InAlTe3 (P21/m), +3.6% [010]/[001] shear strain by DD-RSH-CAM -> theoretical band gap Eg 1.4 eV
Ti4Pd (I4/mmm) by OFR2 -> formation enthalpy -0.2 eV atom⁻¹
Ca3Sb2S4Te2 (R-3m) by r2SCAN+D3(BJ) -> formation enthalpy -1.5 eV atom⁻¹
Ba2N2H (C2/c), +2% biaxial strain in the (001) plane by vdW-DF2 -> theoretical band gap Eg 0.0 eV
CrO2 (Pa-3) by DFT (PBEsol) (remark: without LO-TO splitting) -> highest-frequency Γ mode without LO–TO splitting 585 1/cm; vs experimental value: CrO2 (P42/mnm): highest zone-centre phonon 682 cm⁻¹ (polarized Raman spectroscopy)
ordered In0.6Ga0.2Al0.2P (Cm) by rev-vdW-DF2 -> theoretical band gap Eg 0.9 eV
ordered AgBTe0.5SSe0.5 (C2) by r2SCAN meta-GGA -> lowest optical phonon frequency at Γ (imaginary shown as negative) 46.70 1/cm, mean electronic dielectric constant ε∞ 8.641, direction-averaged n(0) 2.940
Au3Cu (Pm-3m), -4.5% strain along the [111] axis, no transverse cell relaxation by WC -> ΔE vs. the undeformed cell 26.91 meV per atom, longitudinal stress in uniaxial tension (+) or compression (−) -13.08 GPa
Fr4ZnAs2 (R-3m) by optB86b-vdW -> formation enthalpy -0.4 eV atom⁻¹
SrAgIn (Imm2) by r2SCAN meta-GGA -> DOS near EF (about ±0.2 eV) 0.516 states/eV per atom, orientationally averaged unscreened plasma frequency 3.503 eV, ρ0λ averaged over transport directions 23.29 10⁻¹⁶ Ω m²
TaTi5C6 (P-3m1) by r2SCAN meta-GGA -> phonon-limited basal-plane resistivity at 300 K 20.34 μΩ-cm, phonon-limited electrical resistivity ρc at 300 K 18.35 μΩ-cm, λep 0.404, electron MFP at 300 K 8.587 nm
Au2InSn2Sb (P-4m2) by SOGGA -> formation enthalpy -0.1 eV atom⁻¹
AsP (P-3m1), 2 GPa by HSE06+D3(BJ) (remark: without LO-TO splitting) -> highest-frequency Γ mode without LO–TO splitting 444 1/cm
InGaNBi (Pm) by r2SCAN meta-GGA -> DOS near EF (about ±0.2 eV) 0.177 states/eV per atom
ordered Cs0.5K0.5AlPb (P4mm) by r2SCAN meta-GGA (remark: doubtful) -> DOS near EF (about ±0.2 eV) 0.130 states/eV per atom
La3NOSeS (Cm) by HSE06 hybrid DFT -> theoretical band gap Eg 2.8 eV
MgCd2Te3 (Cmc21), -2.25% strain along the [001] axis, no transverse cell relaxation by MACE-MPA-0 (machine-learned potential) -> ΔE vs. the undeformed cell 3.446 meV per atom, longitudinal stress in uniaxial tension (+) or compression (−) -1.365 GPa
FeIrNi (I4mm) by DFT (PBEsol) -> longitudinal wave velocity of the polycrystalline aggregate 5.441 km s⁻¹, transverse elastic wave velocity in the polycrystal 3.007 km s⁻¹, elastic Debye temperature θD 436.4 K
ZrSn2S5Se (P3m1), +1.6% biaxial strain in the (0001) plane, other dimensions held by HSE06+D3(BJ) (remark: without LO-TO splitting) -> highest-frequency Γ mode without LO–TO splitting 358 1/cm
AlGa2N3 (Imm2) by r2SCAN meta-GGA -> bulk modulus 204 GPa
TeO2 (Fdd2) by r2SCAN meta-GGA -> static dielectric constant ε0 17; vs experimental value: TeO2 (P41212): static permittivity 23.44 (single crystal)
Al3PAsSb (P3m1) by r2SCAN meta-GGA -> orientationally averaged effective hole mass (harmonic average) 0.267 mₑ
Mg3BN3 (P63/m) by DFT-LDA -> orientationally averaged effective hole mass (harmonic average) 1.943 mₑ, G_VRH 97.72 GPa, Young's modulus E in the Hill approximation 240.2 GPa, relative energy vs. the P63/mmc polymorph -45.58 meV per atom, polycrystalline Poisson's ratio ν (Hill average) 0.229
ordered PbS0.5Se0.25Te0.25 (R3m) by r2SCAN meta-GGA (remark: doubtful: it includes the strain energy of another functional's geometry) -> formation enthalpy -0.6 eV atom⁻¹
ordered GaP0.8Sb0.2 (R3m), 1.5 GPa by r2SCAN meta-GGA -> lattice parameter along the a axis 3.924 Å, unit-cell edge length c 48.22 Å, D_calc 4.604 g/cm³, mean nearest-neighbour distance 2.367 Å, shortest center-to-vertex distance in the P coordination polyhedron 2.328 Å, longest P bond length in the first coordination shell 2.385 Å
ordered Sc0.5Al0.5N (C2/m), -1% axial strain in the [100] direction by r2SCAN meta-GGA -> longest Sc bond length in the first coordination shell 2.273 Å, average transverse strain 0.170 %
CaSc2O4 (P21/m) by DFT (PBEsol) (remark: without LO-TO splitting) -> highest-frequency Γ mode without LO–TO splitting 590 1/cm
ordered Mg0.25Cd0.5Zn0.25O (Amm2) by SG4 -> electron effective mass m* 0.10 mₑ
CdGa4P4Se (R3m) by DFT (PBEsol) -> lowest optical phonon frequency at Γ (imaginary shown as negative) 35.37 1/cm
PtTe (R-3m), (0001) in-plane biaxial strain of +1.6%, no out-of-plane cell relaxation by DFT-LDA -> DOS near EF (about ±0.2 eV) 0.475 states/eV per atom, Fermi velocity averaged over the Fermi surface 7.690 10⁵ m/s
MgHgSe2 (P-4m2) by HSE06 hybrid DFT -> theoretical minimum direct band gap 1.498 eV
Sc3Pt2 (P-3m1) by AM05 -> DOS near EF (about ±0.2 eV) 0.534 states/eV per atom